According to r2SCAN, PbTc2O6 in P4/mmm, #123 has a crystal density of 7.20 g/cc, a cohesive energy (E_coh) of 5.09 eV/atom and a density of states at the Fermi level of 0.32 per eV per atom.

At the PBE level, double perovskite Ca2NiWO6 shows an average volume per atom of 11.7 Å³ per atom. When it is measured, the volume is 11.50 Å³/atom (diffraction).

According to r2SCAN, Hf2NiPt in P2_1/m, #11 has a crystal density of 14.58 g/cc, an energy relative to competing phases of 5 meV atom⁻¹, a cohesive energy (E_coh) of 6.62 eV/atom and a density of states at the Fermi level of 0.52 per eV per atom.

At the r2SCAN level, NaLi2Bi in Fm-3m, #225 shows a crystal density of 4.85 g/cc and a cohesive energy (E_coh) of 2.23 eV/atom.